Calculated properties

scheelite-type lead(II) molybdate by HSE06 -> energy of formation -1.78 eV/atom; vs expt.: formation enthalpy -1051.9 kJ/mol (wulfenite, 298.15 K)
Tl₂TeI₆ (space group #14), structure relaxed with r2SCAN+rVV10 by HSE06 -> calculated band gap 2.06 eV; vs expt.: optical gap 1.47 eV (optical)